Simulation summary

L12 FePd3 (No. 221) by r²SCAN+rVV10 → volume 14.2 Å³ per atom
GeTe2 (No. 43), (001) in-plane biaxial strain of +1.5% by r²SCAN → volume 38.9 Å³ per atom
BaZn4GeSi2 (No. 123) by r²SCAN → volume 19.3 Å³ per atom
Y4Ge2BrCl3 (No. 8) by r²SCAN+D3(BJ) → volume 27.0 Å³ per atom
Ti3MoIr2 (No. 65), (001) in-plane biaxial strain of +1% by HSE → volume 15.0 Å³ per atom
NbMo2 (Cmcm), at 2 GPa by SevenNet-l3i5 (machine-learned potential) → volume 16.5 Å³ per atom
LaAuZnSb2 (P3m1) by GGA-PBEsol → volume 26.8 Å³ per atom
CuAlTe2 (I-42d), -1.5% biaxial strain in the (100) plane by r²SCAN0 → volume 26.9 Å³ per atom
Zr3Au2Cd (No. 123) by OFR2 → volume 19.6 Å³ per atom
BeCu2GeSe3S (No. 8) by PET-OMAD-S (machine-learned potential) → volume 19.1 Å³ per atom
ReFe2Ni (P4/mmm), at 2.5 GPa by r²SCAN → volume 11.8 Å³ per atom
ZrTiN (No. 65) by r²SCAN → volume 14.2 Å³ per atom
HfTiMnAu (P4mm) by HSE → volume 16.3 Å³ per atom
CaPtAl3 (No. 107) by vdW-DF3-opt1 → volume 19.6 Å³ per atom
SrAg2GaSi (No. 5) by r²SCAN+D3(BJ)-ATM → volume 21.0 Å³ per atom
Rb3VO4 (P-43m) by PET-OMat-S (machine-learned potential) → volume 23.6 Å³ per atom
KNaTa2O6 (Fm-3m) by r²SCAN → volume 12.5 Å³ per atom
SrCaAuSb (F-43m) by MACE-MPA-0 (machine-learned potential) → volume 29.0 Å³ per atom
Au4In2Sn3BiSb2 (No. 121) by DFT-LDA → volume 24.9 Å³ per atom
NaInSeTe (I212121) by GGA-PBEsol → volume 33.2 Å³ per atom
GeI2 (No. 156) by rVV10 → volume 36.5 Å³ per atom [expt.: GeI2 (P-6m2): volume 32.94 Å³/atom (diffraction)]
ScVO4 (No. 12) by PET-MAD-S 1.6 (machine-learned potential) → volume 12.8 Å³ per atom [expt.: ScVO4 (I41/amd): volume 11.79 Å³/atom (296 K, diffraction)]
ScInS2 (No. 160), (0001) in-plane biaxial strain of -1.2% by r²SCAN → volume 22.3 Å³ per atom
NbTaS3Se (No. 156) by r²SCAN+rVV10 → volume 20.1 Å³ per atom
HfW2O8 (No. 164) by HSE06+D3 → volume 16.6 Å³ per atom
B2 RhHf by GGA-PBEsol → volume 16.9 Å³ per atom [expt.: volume 16.80 Å³/atom (diffraction)]
ScZrO (P4/nmm) by r²SCAN+rVV10 → volume 15.1 Å³ per atom
Mg2B2C (C2/m) by GGA-PBEsol → volume 13.1 Å³ per atom
Fe6MnPdB4 (Amm2) by HISS → volume 10.2 Å³ per atom
NbRh4Al5 (P4/mmm) by HSE → volume 13.8 Å³ per atom
Sr4GeS5 (No. 79), at p = 2 GPa by optB88-vdW → volume 25.8 Å³ per atom
Y2TaNbSi2 (No. 115) by GGA-PBEsol → volume 20.1 Å³ per atom